First-principles data

Task: estimate the HSE06 hybrid DFT result for FrAg2CuTeS (No. 8).
Answer: volume 36.7 Å³/atom

Task: estimate the r2SCAN meta-GGA result for WMo2Ge6 (Fmmm).
Answer: volume 15.1 Å³/atom

Task: estimate the DFT (PBEsol) result for MoW3Sb6 (No. 8).
Answer: volume 20.8 Å³/atom

Q: What does MACE-MPA-0 (machine-learned potential) give for LaYSi2O7 (C2)?
A: The volume is 14.1 Å³/atom.

Task: estimate the PET-MAD-S 1.6 (machine-learned potential) result for Pt2AuTe3 (No. 164).
Answer: volume 23.7 Å³/atom

Task: estimate the optB88-vdW result for Cs2AgAuCl6 (I4/mmm).
Answer: volume 27.9 Å³/atom
In experiments on Cs2AgAuCl6 (I4/mmm), the volume is 29.98 Å³/atom (diffraction).

Q: What does MACE-MPA-0 (machine-learned potential) give for ruthenium(VI) oxide (RuO3) (No. 182)?
A: The volume is 11.1 Å³/atom.

Task: estimate the DFT (PBEsol) result for Mn2Sn3Pb (No. 42).
Answer: volume 19.5 Å³/atom